crystal; space group; case; functional; remark; calculated electronic band gap [eV]; experiment
Zn3CdSe4; P-43m; -; HSE06 hybrid DFT; -; 2.11; Zn3CdSe4 (alloy, F-43m): band gap 2.46 eV (film, 15 K, photoluminescence)
wurtzite-derived Zn2PN3; -; -; HSE06+D3; -; 4.35; optical gap 3.7 eV (at an unstated temperature, by diffuse reflectance spectroscopy, on a powder)
PtCs2Sb2; Cmcm; -; r2SCAN+rVV10; -; 0.91; -
Ga2SiSe; I-42d; -; HSE06 hybrid DFT; -; 1.76; -
Ir2NbTi3; P4/mmm; -; r2SCAN meta-GGA; -; 0.00; -
Sn4Te3S; P2/c; -; HSE06 hybrid DFT; -; 0.15; -
V2SnO6; P42/mnm; -; HSE06 hybrid DFT; -; 2.40; -
Bi2O5Te; Aem2; -; HSE06+D3; -; 3.16; band gap 3.21 eV
Tl2MgC2O6; R-3; -; HSE06 hybrid DFT; -; 3.59; -
Li2CsCl3; Pbcn; -; DD-r2SCANH with spin-orbit coupling; -; 8.94; -
Rb4BiGa(IO3)10; C2; -; r2SCANh; -; 4.38; -
Cu2CdSnTeSe3; Cm; -; HSE06 hybrid DFT; -; 0.56; -
CaZn5; P6/mmm; -; r2SCAN+rVV10; -; 0.00; -
Ra3Sb2O8; R-3m; -; HSE06 hybrid DFT; -; 4.34; -
InSI; Pmmn; -; r2SCAN+rVV10; -; 1.73; -
Mg2GeSiN4; Pmn21; -; evGW0; -; 4.80; -
Sc7Au2Te2; Imm2; -; HSE06 hybrid DFT; -; 0.00; -
Sc4C3; I-43d; -; an optimally tuned hybrid; -; 0.65; -
SnPdSc; Pnma; -; r2SCAN meta-GGA; -; 0.00; -
SrCaO4; C2; start: r²SCAN; GW (G0W0 from r2SCAN); -; 6.29; -
Y2(SO4)3; R-3c; -; DD-r2SCANH with spin-orbit coupling; -; 10.52; -
CdCuAgSiTe4; I-4; -; HSE06 hybrid DFT; -; 1.12; -
CoAs2; P21/c; -; r2SCAN meta-GGA; -; 0.24; band gap 0.35 eV (thermal gap, approximate)
MgZnS2; P-4m2; -; r2SCANh; -; 3.87; -
SnPb4S5; I4/mmm; -; HSE06 hybrid DFT; without spin-orbit coupling; 0.38; Pb0.8Sn0.2S (alloy, Pnma): band gap 1.22 eV (295 K, diffuse reflectance)
vacancy-ordered double perovskite ZrRb2Cl6; -; -; r2SCAN+rVV10; -; 3.95; -
Zn3MgSe4; I-42m; -; G0W0 with spin-orbit coupling; -; 3.02; -
Cu3AsS4; I-42m; -; HSE06 hybrid DFT; -; 0.73; band gap 1.2 eV
NbCa2O4Cl; Pbcm; -; r2SCAN meta-GGA; -; 4.63; -
AgZnGaTe3; P-4; -; HSE06 hybrid DFT; -; 1.20; -
Hf2Zr3N4; P-3m1; -; HSE06 hybrid DFT; -; 0.00; -
InScTe3; Cmc21; -; HSE06 hybrid DFT; -; 1.28; -